DFT results

Q: What does PBEsol+SOC give for ZrIn2Ga (space group I4/mmm)?
A: The calculated electronic band gap is 0.0 eV.

Q: What does r2SCAN give for BaBeO4Si (space group Cm, #8)?
A: The lattice parameter along the a axis is 8.803 Å, the unit-cell parameter b is 5.241 Å, the cell parameter along the c axis is 5.024 Å, the mass density is 4.139 g/cm^3, the mean nearest-neighbour distance is 1.771 Å and the lattice parameter β (conventional cell) is 124.4 °.

Task: estimate the HSE06+D3(BJ) result for ordered SnS0.5Se0.5Te (space group P3m1, #156) (-2% biaxial strain in the (0001) plane).
Answer: D(E) averaged from about 0.2 eV below to about 0.2 eV above EF 0.144 states/eV per atom, strain energy 8.015 meV atom⁻¹ and mean biaxial stress (tension positive) -2.472 GPa

Task: estimate the HSE06 result for Pb2S4SnZn (space group Pm, #6).
Answer: calculated minimum direct band gap 2.332 eV

Q: What does HSEsol give for BaCd2S3 (space group Immm, #71) (on the lattice of BaSr2S3)?
A: The calculated minimum direct band gap is 1.325 eV.

Task: estimate the HSE06 result for CaCuLa2 (space group P4/mmm, #123) (remark: doubtful: it includes the strain energy of another functional's geometry).
Answer: formation energy from the elements 0.0 eV per atom

Task: estimate the r2SCAN result for Al3AsNP (space group Imm2, #44) (at 2.5 GPa).
Answer: maximum first-shell bond length around arsenic 2.370 Å and relative volume variation -2.227 %

Q: What does vdW-DF3-opt2 give for ordered Ba0.5Ca0.5Ge2O5 (space group P1, #1) (remark: doubtful)?
A: The hole eff. mass (directional harmonic avg.) is 3.155 m_e.

Task: estimate the PET-MAD-S 1.6 (machine-learned potential) result for rutile MgF2 (space group P42/mnm).
Answer: average volume per atom 11 Å^3/atom
In the lab, it shows a volume of 10.73 Å³/atom (diffraction).

Q: What does HSE06 give for CsYSTe (space group R3m)?
A: The average volume per atom is 34 Å^3/atom.

Q: What does LDA give for PtZr3 (space group Pm-3n, #223) (remark: doubtful: the average over energy may be far from the value at the Fermi level itself, and can even change the other way)?
A: The D(E) averaged from about 0.2 eV below to about 0.2 eV above EF is 1.109 states/eV per atom.

Q: What does HSE12s give for Cu2In2IrPdZr2 (space group P-4m2, #115)?
A: The calculated electronic band gap is 0.0 eV.

Q: What does r2SCAN give for NaNbO3 (space group P4mm)?
A: The mean high-frequency relative permittivity is 4.786, the mean long-wavelength refractive index is 2.188 and the ne − no is -0.203.

Task: estimate the rVV10 result for PSbSe2Te (space group Cm, #8) (on the lattice of SbAsTeSe2) (remark: without LO-TO splitting).
Answer: highest phonon wavenumber at q = 0 (without LO–TO splitting) 311 cm^-1

Q: What does PBEsol give for La3RuSb (space group Pm-3m, #221)?
A: The formation energy from the elements is -0.5 eV per atom.

Task: estimate the PBEsol result for Pb3Cd2S2Se3 (space group R3m).
Answer: minimum optical phonon frequency ω_min at the Γ point (imaginary modes negative) 34.99 cm^-1

Q: What does r²SCAN+SOC give for AlPd2Y3 (space group P4/mmm, #123)?
A: The calculated electronic band gap is 0.0 eV.

Task: estimate the HSE06 result for Co3CuW2 (space group R-3m, #166).
Answer: magnetic moment per atom 1.1 μB/atom

Q: What does r2SCAN give for ordered In0.5Ga0.5As (space group P3m1, #156)?
A: The minimum optical phonon frequency ω_min at the Γ point (imaginary modes negative) is 48.72 cm^-1, the mean phonon thermal conductivity κph at a temperature of 300 K is 18.04 W/mK, the κL perpendicular to c at room temperature is 18.54 W/mK, the lattice thermal conductivity κL along c at room temperature is 17.03 W/mK and the directionally averaged lattice thermal conductivity at room temperature without isotope scattering is 18.17 W/mK.
When In0.5Ga0.5As (alloy, F-43m) is measured, the thermal conductivity is 0.05 W/(cm K) (polycrystal, lattice part, minimum of the alloy series).

Q: What does HSE06 give for CoNbTa (space group Imma, #74)?
A: The average volume per atom is 16 Å^3/atom.

Task: estimate the r2SCAN result for Cl6MoNa (space group R-3, #148) (+1% uniaxial strain along [0001]).
Answer: average volume per atom 26 Å^3/atom

Task: estimate the HSE06 result for ordered CaZnSi0.5Ge0.5 (space group P-6m2, #187).
Answer: minimum optical phonon frequency ω_min at the Γ point (imaginary modes negative) 77.10 cm^-1

Q: What does PBEsol give for BeCd4MgSe2Te4 (space group C2, #5) (+2% uniaxial strain along [010], other dimensions held) (remark: doubtful)?
A: The static dielectric constant is 11.

Task: estimate the PBEsol result for Al6NbV (space group P4/mmm, #123).
Answer: B0 130 GPa

Q: What does optB88-vdW give for GeIrZr (space group P-6m2, #187) (remark: without LO-TO splitting)?
A: The highest phonon wavenumber at q = 0 (without LO–TO splitting) is 227 cm^-1.

Task: estimate the PET-OMat-S (machine-learned potential) result for NbRu5Si4 (space group P4/mmm, #123).
Answer: average volume per atom 13 Å^3/atom

Task: estimate the OFR2 result for ordered AgAl0.5Ga0.5S2 (space group I-4, #82).
Answer: formation energy from the elements -0.7 eV per atom

Task: estimate the r2SCAN result for ordered Zr2Sn0.75Ge0.25 (space group I4mm, #107).
Answer: average volume per atom 22 Å^3/atom

Task: estimate the r2SCAN result for AlAs3Ga4N2 (space group R3m, #160) (+1% biaxial strain in the (0001) plane, other dimensions held) (remark: without LO-TO splitting).
Answer: highest phonon wavenumber at q = 0 (without LO–TO splitting) 685 cm^-1

Task: estimate the PBEsol+D3(BJ) result for ordered LiBr0.2I0.8 (space group I4/mmm, #139).
Answer: formation energy from the elements -1.7 eV per atom

Q: What does TPSSh give for tetragonal lead titanate (+1% biaxial strain in the (110) plane)?
A: The calculated electronic band gap is 2.6 eV.

Task: estimate the TASK result for AsCuLi2 (space group F-43m, #216) (remark: doubtful).
Answer: CBM effective mass 0.26 m_e